HSE06 predicts that BaSiN2 (I-42d, No. 122) has a theoretical VBM–CBM gap of 3.33 eV. In experiments on BaSiN2 (Cmce), the optical gap is 4.1 eV (roughly, at an unstated temperature).
HSE12s predicts that Ti2Ru3Ga (P4/mmm, No. 123) has a theoretical VBM–CBM gap of 0.00 eV.
HSE06 predicts that MgYLuNi9 (R3m) has a theoretical VBM–CBM gap of 0.00 eV.
r2SCAN+rVV10 predicts that the (10-10) Zr6CO2 surface (P-31m, No. 162) (4.9 Å thick film) has a theoretical VBM–CBM gap of 0.00 eV.
HSE06 gives Sc4AsSe4 (I4/m) a theoretical VBM–CBM gap of 0.00 eV.
HSE06 gives Mo5WGe6Si6 (Amm2, No. 38) a theoretical VBM–CBM gap of 0.00 eV.
HSE06 gives the (110) HfZrBi surface (I4mm, No. 107) (10.6 Å thick film) a theoretical VBM–CBM gap of 0.00 eV.
HSE06 gives the (110) WMoGe2Si2 surface (P4/mmm, No. 123) (6.9 Å thick film) a theoretical VBM–CBM gap of 0.00 eV.
HSE06 gives CsKNa2TeSe (Pm, No. 6) a theoretical VBM–CBM gap of 2.70 eV.
HSE06 predicts that CaAs (P-62m, No. 189) has a theoretical VBM–CBM gap of 0.38 eV.
SCAN gives LaPbO2Cl (P2_1/m, No. 11) a theoretical VBM–CBM gap of 3.48 eV.
HSE12 predicts that CaYPt4In2 (P-6m2, No. 187) has a theoretical VBM–CBM gap of 0.00 eV.